DFT results

crystal	space group	case	theory	remark	result	observed
WO3	P4/nmm	(001) surface	DFT (r2SCAN)	may be polar	surface formation energy 2.13 J/m2	-
(121)-oriented orthorhombic Ca$_{2}$SiS$_{4}$ surface	Pnma	-	r2SCAN+rVV10	-	surface formation energy 0.68 J/m2	-
tetragonal CdZnSi$_{2}$P$_{4}$	I-4	-	DFT (r2SCAN)	-	enthalpy of formation -0.33 eV per atom	-
orthorhombic CrCoSi	Pnma	-	DFT (r2SCAN)	-	calculated E$_{g}$^dir 0.42 eV	-
monoclinic LuWO$_{4}$	P2/c	-	hybrid DFT (HSE06)	-	calculated E$_{g}$^dir 1.68 eV; crystallographic density D$_{x}$ 9.91 g/cm³; E$_{hull}$ (compound itself excluded from the hull) 85 meV/atom	-
monoclinic ThCCl	C2/m	-	r2SCAN+D4	-	enthalpy of formation -1.48 eV per atom	-
trigonal Sn$_{3}$TeSe$_{2}$	P-3m1	-	rev-vdW-DF2	-	crystallographic density D$_{x}$ 6.14 g/cm³; E$_{hull}$ (compound itself excluded from the hull) 8 meV/atom; D(E$_{F}$) 0.01 per eV per atom	-
cubic ZnMn$_{2}$Se$_{4}$	Fd-3m	-	a learned potential, on slabs that it relaxed and DFT didn't	-	area-weighted surface energy of the Wulff shape (MLIP-relaxed slabs, no DFT relaxation) 0.57 J/m2; percentage area of the dominant form in the equilibrium habit, from slabs optimised with a machine-learned interatomic potential and not DFT 27 %; flatness of the Wulff polyhedron based on surface slabs relaxed only with a machine-learned force field 1; equilibrium crystal shape (ECS) elongation from MLFF-relaxed slabs without DFT relaxation 1; Wulff shape sphericity (MLIP-relaxed slabs, no DFT relaxation) 0.98	-
tetragonal Sm$_{5}$Ga$_{2}$Bi	I4/mcm	-	DFT (r2SCAN)	-	degree of elongation of the equilibrium particle shape 1; flatness of the Wulff polyhedron 1.258; relative area of the most exposed facet family in the Wulff construction 18 %; area-averaged γ of the equilibrium crystal shape (ECS) 0.95 J/m2; formation energy ΔE$_{f}$ for a 5 nm crystallite -0.487 eV per atom; Wulff shape sphericity Ψ 0.96	-
monoclinic CdGeSbAs	Cc	-	derived from HSE06, and from the study of doping limits (r2SCAN+rVV10, against HSE06's band edges)	-	width of the Fermi-level window between the doping limits 1.03 eV	-
NdPt3	Pm-3m	(310) surface	DFT (r2SCAN)	-	WF 3.74 eV	-
trigonal Na$_{3}$ScBr$_{6}$	P-31c	-	r2SCAN+rVV10	-	cell volume per atom 29.0 Å^3/atom	volume = 29.78 Å³/atom (diffraction)
SrMg2O3	Immm	(011) surface	DFT (r2SCAN)	-	surface formation energy 1.25 J/m2	-
pyrite-type GeN$_{2}$	Pa-3	-	r2SCAN+rVV10	-	magnetization M 0.00 μB per atom	-
(110)-oriented cubic BeTe surface	F-43m	slab: large	the study of adsorption in HSE06 (starting from r2SCAN+rVV10's structures)	-	E$_{ads}$ of H$_{2}$O (HSE06) -1.13 eV	-
orthorhombic RbPt$_{5}$Ge$_{3}$	Cmcm	-	DFT (r2SCAN)	-	cell volume per atom 18.8 Å^3/atom	-
trigonal PrIrI	P-3m1	-	r2SCAN+D4	-	G 16 GPa; elastic modulus 42 GPa	-
rhombohedral In$_{3}$VO$_{6}$	R-3	start: r²SCAN+U	DFT (r2SCAN+U)	-	E$_{g}$ (r2SCAN+U starting point of G0W0) 0.29 eV	-
rhombohedral InTaO$_{3}$	R-3	pH: 7	a Pourbaix diagram (r2SCAN+rVV10, with tabulated energies of ions and oxides)	-	aqueous decomposition free energy ΔG$_{pbx}$ at 1.23 V and pH 7 0.72 eV per atom; fraction of non-O, non-H atoms dissolved or released as gas at pH 7 and 1.23 V 0.00 %; volume of O-bearing solid corrosion products normalized to the volume of material consumed (pH 7, 1.23 V) 0.9	-
rutile (TiO$_{2}$)	-	-	DFT (r2SCAN)	-	crystallographic density D$_{x}$ 4.25 g/cm³; cohesive energy 6.77 eV per atom	density = 4.26 g/cm³ (rutile, white pigment), cohesive energy = 458 kcal/mol (rutile)
Na3TlFe2O6	C2/m	(10-1) surface	r2SCAN+U	-	surface formation energy 0.61 J/m2	-
aragonite CaCO$_{3}$	-	-	hybrid DFT (HSE06)	-	calculated energy gap 6.21 eV	-
orthorhombic BaYFeO$_{4}$	Pnma	-	r2SCAN+U	-	compression modulus 140 GPa	-
(110)-oriented cubic Hf$_{2}$ReOs surface	Fm-3m	-	DFT (r2SCAN)	-	WF 4.49 eV	-